Computed values

## BaLaMnO4 (space group P4/mmm, tetragonal)
r²SCAN results
remark: the magnetic order is undecided
magnetization M: 0.0 μB/atom

## Ta5Ir2B13 (space group P-6m2)
GGA-PBE results
magnetization M: 0.0 μB/atom

## GdPdPt3 (space group C2, monoclinic)
r²SCAN results
magnetization M: 0.5 μB/atom

## LuAgS2 (space group R-3m, rhombohedral)
r2SCAN+rVV10 results
magnetization M: 0.0 μB/atom

## Ca2HfMoO6 (space group P21/c)
r2SCAN+U results
magnetization M: 0.0 μB/atom

## EuCo5P3 (space group Cmcm, orthorhombic)
GGA-PBE results
magnetization M: 0.0 μB/atom

## ZnCl2 (space group I41/amd)
r²SCAN results
magnetization M: 0.0 μB/atom

## SrMn4O8 (space group P-1, triclinic)
r2SCAN+U results
magnetization M: 1.1 μB/atom

## KAcS2 (space group R-3m)
HSE results
magnetization M: 0.0 μB/atom

## MnRuO4 (space group P21/c)
r2SCAN+U results
magnetization M: 0.0 μB/atom

## Ni5F12 (space group C2/m, monoclinic)
r2SCAN+U results
remark: the magnetic order is undecided
magnetization M: 0.0 μB/atom

## Nd2BC (space group C2/m, monoclinic)
r2SCAN+rVV10 results
remark: 4f moments left out
magnetization M: 0.0 μB/atom

## Li6Mn4Sb5 (space group I-4, tetragonal)
r²SCAN results
magnetization M: 1.3 μB/atom

## EuZn2P2 (space group P-3m1)
r²SCAN results
remark: the magnetic order is undecided
magnetization M: 1.4 μB/atom
measured: saturation moment per atom = 1.36 μB (trigonal CaAl2Si2-type, single crystal, 2 K, SQUID magnetisation isotherm)

## AgBS3 (space group P21/c, monoclinic)
r²SCAN results
magnetization M: 0.0 μB/atom

## rock-salt CsCl (space group Fm-3m)
GGA-PBE results
magnetization M: 0.0 μB/atom

## K2BeICl3 (space group P21, monoclinic)
r²SCAN results
magnetization M: 0.0 μB/atom

## Ba4Ta2O9 (space group P-3m1, trigonal)
GGA-PBEsol results
magnetization M: 0.0 μB/atom

## Pb5V3O12Cl (space group P63/m)
r2SCAN+rVV10 results
magnetization M: 0.0 μB/atom

## V4O3F2 (space group P-3m1, trigonal)
r2SCAN+U+rVV10 results
magnetization M: 0.0 μB/atom

## PdAsSe (space group P213, cubic)
r²SCAN results
magnetization M: 0.0 μB/atom

## Ga7Te8I5 (space group Pm, monoclinic)
r²SCAN results
magnetization M: 0.0 μB/atom

## Ta3CN (space group P63mc)
r²SCAN results
magnetization M: 0.0 μB/atom

## Hg4SO4 (space group P1, triclinic)
r²SCAN results
magnetization M: 0.0 μB/atom